Crystal, Symmetry, Case, Theory, Volume [Å³/atom], experimental value
AgC2N3, "Cmcm, #63", +1% uniaxial strain along [001], r2SCAN meta-GGA, 14.4, unstrained AgC2N3 (Pnma): volume 14.53 Å³/atom (diffraction)
In2ZnAg, "R-3m, #166", +2.4% biaxial strain in the (0001) plane, HSE06 hybrid DFT, 21.7, -
Cu3Fe7Ni2Pd2, P4mm, -, DFT (PBEsol), 11.7, -
ordered In0.6Ga0.4Sb, "C2, #5", -, r2SCAN meta-GGA, 32.5, -
Al, Fm-3m, -, DFT (PBEsol), 16.2, volume 16.60 Å³/atom (diffraction)
Pb4Ni3Pt2, "P3m1, #156", at 3 GPa, PET-OMat-S (machine-learned potential), 19.0, -
NiCoTi2, "I4/mmm, #139", -, r2SCAN meta-GGA, 13.2, -
Rb4KH5, R-3m, -, HSE06 hybrid DFT, 26.4, -
ordered Zr0.25Ti0.75O2, "Pm, #6", +1.2% uniaxial strain along [010], DFT (PBEsol), 12.2, -
Cu3PtAg4, "C2/m, #12", -, DFT (PBEsol), 14.6, -
Zn2AuTi, "P4/mmm, #123", -, MACE-MPA-0 (machine-learned potential), 16.0, -
Ga2Cr2Y, "I4/mmm, #139", -, DFT (PBEsol), 16.9, -